Ga2PAs (space group P-4m2); PBE+D4; C33 121.0 GPa; C44 61.12 GPa; Voigt-Reuss-Hill Poisson ratio ν_VRH 0.244; calculated Vickers hardness (empirical relation) 7.226 GPa; speed of sound (longitudinal, polycrystalline) 5.442 km/s; polycrystalline transverse sound velocity 3.165 km/s
rutile (titania); DFT-PBEsol; C33 497.2 GPa; C44 119.1 GPa; Voigt-Reuss-Hill Poisson ratio ν_VRH 0.291 [lab value: C33 484 GPa (single crystal, 300 K), C44 124.43 GPa (rutile, single crystal, 298 K), Poisson's ratio 0.29 (rutile, isotropic polycrystalline average)]
Al5P2As2Sb (space group I-4m2); DFT-PBEsol; C33 106.4 GPa; C44 49.15 GPa
tantalum mononitride (space group P-6m2), lattice parameters set to WN values; DFT-PBE; C33 904.3 GPa; C44 278.4 GPa
PbGe5C2 (space group P3m1); GFN1-xTB (tight binding); C33 104.8 GPa; C44 2.33 GPa
lithium hexafluorostannate (space group P-31m); DFT-PBE; C33 108.0 GPa; C44 37.75 GPa; Voigt-Reuss-Hill Poisson ratio ν_VRH 0.249; speed of sound (longitudinal, polycrystalline) 4.958 km/s; polycrystalline transverse sound velocity 2.867 km/s; Debye temperature (elastic) 421.7 K
NbN (space group I41md); DFT-PBE; C33 610.3 GPa; C44 210.9 GPa; Voigt-Reuss-Hill Poisson ratio ν_VRH 0.203; speed of sound (longitudinal, polycrystalline) 8.772 km/s; polycrystalline transverse sound velocity 5.357 km/s; Debye temperature (elastic) 793.3 K [lab value: NbN (hexagonal epsilon-NbN, P63/mmc): Poisson's ratio 0.272 (ceramic, 300 K, ultrasonic interferometry), longitudinal speed of sound 8.77 km/s (ceramic, 300 K, ultrasonic interferometry), transverse speed of sound 4.91 km/s (ceramic, 300 K, ultrasonic interferometry); NbN (phase not stated): Debye temperature 309 K]
wurtzite zinc(II) oxide; DFT (LDA); C33 243.1 GPa; C44 38.62 GPa; Voigt-Reuss-Hill Poisson ratio ν_VRH 0.377; speed of sound (longitudinal, polycrystalline) 6.051 km/s; polycrystalline transverse sound velocity 2.689 km/s; Debye temperature (elastic) 403.6 K [lab value: C33 210.9 GPa (single crystal, 300 K), C44 42.3 GPa (single crystal), Poisson's ratio 0.358 (hexagonal, polycrystal, 293 K), longitudinal speed of sound 6.4 km/s (zincite), transverse speed of sound 2.84 km/s (293 K), Debye temperature 416 K (wurtzite, calorimetric, low-temperature limit)]
SiGe (space group P-6m2); DFT-r2SCAN; C33 205.1 GPa; C44 49.63 GPa; Voigt-Reuss-Hill Poisson ratio ν_VRH 0.200; calculated Vickers hardness (empirical relation) 9.519 GPa; speed of sound (longitudinal, polycrystalline) 6.549 km/s; polycrystalline transverse sound velocity 4.009 km/s
wurtzite aluminium phosphide (space group P6_3mc); vdW-DF-C09; C33 170.8 GPa; C44 34.16 GPa; Voigt-Reuss-Hill Poisson ratio ν_VRH 0.280; calculated Vickers hardness (empirical relation) 6.435 GPa; speed of sound (longitudinal, polycrystalline) 7.787 km/s; polycrystalline transverse sound velocity 4.305 km/s [lab value: AlP (F-43m): microindentation hardness 5.5 GPa]
NaNbSe2 (space group P6_3/mmc); DFT-PBE; C33 107.9 GPa; C44 33.32 GPa
cadmium titanium oxide (space group R3c); DFT-r2SCAN; C33 179.3 GPa; C44 56.25 GPa; Voigt-Reuss-Hill Poisson ratio ν_VRH 0.305; speed of sound (longitudinal, polycrystalline) 6.265 km/s; polycrystalline transverse sound velocity 3.319 km/s; Debye temperature (elastic) 492.1 K [lab value: CdTiO3 (perovskite structure, Pnma): longitudinal speed of sound 7.22 km/s (polycrystal, bulk density 6.331 g/cm3), transverse speed of sound 3.93 km/s (polycrystal, bulk density 6.331 g/cm3)]
hP12-WB2 (space group P63/mmc); r2SCAN+rVV10; C33 715.0 GPa; C44 244.5 GPa; Voigt-Reuss-Hill Poisson ratio ν_VRH 0.217; speed of sound (longitudinal, polycrystalline) 7.249 km/s; polycrystalline transverse sound velocity 4.357 km/s; Debye temperature (elastic) 687.4 K
KSnAs (space group P6_3mc); DFT-PBEsol; C33 39.90 GPa; C44 15.73 GPa; Voigt-Reuss-Hill Poisson ratio ν_VRH 0.245; speed of sound (longitudinal, polycrystalline) 3.475 km/s; polycrystalline transverse sound velocity 2.019 km/s; Debye temperature (elastic) 212.5 K
lithium metaaluminate (space group P4_12_12); DFT-PBEsol; C33 171.5 GPa; C44 59.27 GPa; Voigt-Reuss-Hill Poisson ratio ν_VRH 0.278; speed of sound (longitudinal, polycrystalline) 7.867 km/s; polycrystalline transverse sound velocity 4.361 km/s; Debye temperature (elastic) 661.4 K [lab value: LiAlO2 (phase not stated): Debye temperature 676 K (calorimetric, low-temperature heat capacity)]
InAl2Sb3 (space group P3m1); DFT-r2SCAN; C33 101.8 GPa; C44 25.31 GPa; Voigt-Reuss-Hill Poisson ratio ν_VRH 0.266; calculated Vickers hardness (empirical relation) 4.326 GPa; speed of sound (longitudinal, polycrystalline) 4.362 km/s; polycrystalline transverse sound velocity 2.465 km/s